Within DFT (LDA), a (001) film of Fe2PdNi6 (about 7 Å thick (on the ordered crystal's own axes)) is found to have a net magnetic moment μ of 1.11 Bohr magnetons per atom.

Within SG4, Mg substituting for Zn in YSc2Zn [P4/mmm] (1 in 8) is found to have a density of states N(E) averaged over approximately EF ± 0.4 eV of 1.312 states/eV per atom.

tetragonal Pt5MnP [P4/mmm, No. 123] was studied in vdW-DF2, where its density of states N(E) averaged over approximately EF ± 0.4 eV equals 0.447 states/eV per atom, its spin polarization near the Fermi level equals 30.34 % and its maximum local spin moment equals 3.841 μB. Measurements on it find an ordered moment of 3.051 μB (for Mn, 9 K, powder neutron diffraction).

Within DFT (PBEsol), a (10-10)-oriented surface of rhombohedral AgBr3 [R-3m, No. 166] (12.1 Å slab) (remark: doubtful) is found to have a workfunction of 6.06 eV.

Within DFT (r2SCAN), neutral tungsten on the titanium site in hexagonal AlWTiC [P-6m2, No. 187] (32-atom supercell) is found to have a density of states N(E) averaged over approximately EF ± 0.4 eV of 0.444 states/eV per atom.

cubic V [Im-3m, No. 229] was studied in TM, where its density of states N(E) averaged over approximately EF ± 0.4 eV equals 1.644 states/eV per atom.

Within HSE06+SOC, a sheet of CrGe2F6 [P-1] (1 layer) is found to have a maximum local spin moment of 3.753 μB and a max. abs. orbital moment on a single atom of 0.032 μB.

tetragonal Ni6FeMn [P4/mmm, No. 123] was studied in DFT (PBEsol), where its a-axis lattice constant equals 3.500 angstrom and its c equals 7.007 angstrom.

monoclinic Sc6SbSe5 [C2/m, No. 12] was studied in PET-OMat-S (machine-learned potential), where its Voigt–Reuss–Hill shear modulus equals 36.14 GPa, its Hill Young's modulus EH equals 93.65 GPa, its VRH Poisson's ratio equals 0.295, its longitudinal wave velocity of the polycrystalline aggregate equals 4.949 km s⁻¹, its isotropic aggregate VS equals 2.667 km s⁻¹ and its Debye temperature from elastic constants equals 319.2 K.

Within DFT (PBEsol), a lutetium dopant on a calcium site in orthorhombic Ga2Ca2O5 [Ima2, No. 46] (12.5% Lu substitution) is found to have a calculated maximum gap around the Fermi energy of 2.270 eV and a calculated E_gap (HOMO-LUMO) of 0.000 eV.

Within DFT (r2SCAN), a (100)-oriented surface of monoclinic Ag5F3Br2 [C2/m, No. 12] (5.1 Å slab) is found to have a γ_surf of 0.30 J/m2.

Within SOGGA11, a germanium dopant on a gallium site (site 1 of 3) in orthorhombic AlGa5N6 [Pmm2, No. 25] (1 out of 20) (remark: doubtful: it includes the strain energy of another functional's geometry) is found to have a substitutional energy of 1.74 eV.

Within r²SCAN+SOC, a lead dopant on an aluminum site (site 4 of 4) in monoclinic Al5Mn [P21/m, No. 11] (1 out of 30) is found to have a density of states N(E) averaged over approximately EF ± 0.4 eV of 0.452 states/eV per atom.

monoclinic Zr2HfO [C2/c, No. 15] was studied in DFT (r2SCAN), where its density of states N(E) averaged over approximately EF ± 0.4 eV equals 0.480 states/eV per atom and its enthalpy of mixing ΔH_mix from the R-3c end members Zr3O and Hf3O equals 4.034 meV per atom.

Within DFT (r2SCAN), a (110)-oriented surface of tetragonal Al3CuPd4 [P4/mmm, No. 123] (4.3 Å slab) is found to have a workfunction of 4.71 eV.

A hafnium dopant on a palladium site in trigonal PdTe2 [P-3m1, No. 164] (1 out of 9) was studied in hybrid DFT (HSE06) (remark: doubtful: it includes the strain energy of another functional's geometry), where its substitutional energy equals -0.28 eV.

monoclinic Ti3HfSc6N8 [Cm, No. 8] was studied in MACE-MPA-0 (machine-learned potential), where its formation enthalpy equals -1.70 eV atom⁻¹.

Within DFT (PBEsol), a titanium dopant on a tungsten site in tetragonal Co8MoW2Nb [P-4m2, No. 115] (1 out of 4) is found to have a density of states N(E) averaged over approximately EF ± 0.4 eV of 1.548 states/eV per atom, a spin polarization near the Fermi level of -8.49 %, a net spin magnetic moment per cell of 4.97 μB and a maximum local spin moment of 0.353 μB.

Within DFT (r2SCAN), a (110)-oriented surface of tetragonal MoO2 (13.1 Å slab) is found to have a calculated band gap of 0.00 eV.

A (100)-oriented surface of tetragonal AcLi2BS4 [I-42m, No. 121] (6.3 Å slab) was studied in MS0 (remark: doubtful: it includes the strain energy of another functional's geometry), where its γ_surf equals 0.72 J/m2.

Within TASK, a sheet of trigonal In2TeSe [P-3m1, No. 164] (1L nanosheet) (remark: doubtful) is found to have an E_vac − E_VBM of 5.65 eV.

A zirconium dopant on a scandium site in monoclinic Sc2LaMg9 [C2/m, No. 12] (1 out of 6) was studied in DFT (r2SCAN), where its density of states N(E) averaged over approximately EF ± 0.4 eV equals 0.837 states/eV per atom.

Within AM05, a gold dopant on a cadmium site (site 4 of 4) in orthorhombic Hg2Cd4S3Se3 [Pmm2, No. 25] (1 out of 8) is found to have a calculated E_gap (HOMO-LUMO) of 0.000 eV.

A chlorine dopant on a carbon site (next to 3 Cr and 3 Ti) in trigonal Cr3TiC2Si2 [P3m1, No. 156] (1 out of 8) was studied in DFT (PBEsol), where its density of states N(E) averaged over approximately EF ± 0.4 eV equals 0.824 states/eV per atom, its spin polarization near the Fermi level equals 5.79 % and its maximum local spin moment equals 0.515 μB.

Hg4Se3S [Cm] was studied in Stillinger-Weber (force field), where its volume per atom equals 27.3 Å³ per atom.

tetragonal Al4Zn3MgBa2 [P-4m2, No. 115] was studied in DFT (PBEsol), where its density of states N(E) averaged over approximately EF ± 0.4 eV equals 0.536 states/eV per atom.

A gallium dopant on a boron site in tetragonal ZnRh5Sc2B2 [P4/mbm, No. 127] (1 out of 8) was studied in DFT (PBEsol), where its substitutional energy equals 1.27 eV.

Within DFT (PBEsol), a lead dopant on a copper site in tetragonal NiCuK2F6 [I4/mmm, No. 139] (1 out of 4) (remark: doubtful) is found to have a net spin magnetic moment per cell of 5 μB and a maximum local spin moment of 1.473 μB.

Within PET-OMat-S (machine-learned potential), trigonal Al3Ti9C2N [P-3m1, No. 164] is found to have a formation enthalpy of -0.75 eV atom⁻¹.

Within PBEsol+SOC, an antimony dopant on a sulfur site in monoclinic SO3 [P21/c, No. 14] (25% Sb substitution) is found to have a net spin magnetic moment per cell of 1 μB, a maximum local spin moment of 0.565 μB and a max. abs. orbital moment on a single atom of 0.005 μB.

Within DFT (PBEsol), hexagonal FeScSi [P-62m, No. 189] is found to have a reflectivity at 589 nm of 52.47 %, a real part of the complex refractive index at 589 nm of 3.825, an Im(ñ) at 589 nm of 2.984, a real part of the complex refractive index at 193 nm of 1.678 and an Im(ñ) at 193 nm of 2.133.

Within hybrid DFT (HSE06), an antimony dopant on a tin site in tetragonal SnRh2Y [P4/mmm, No. 123] (1 out of 8) is found to have a density of states N(E) averaged over approximately EF ± 0.4 eV of 0.477 states/eV per atom.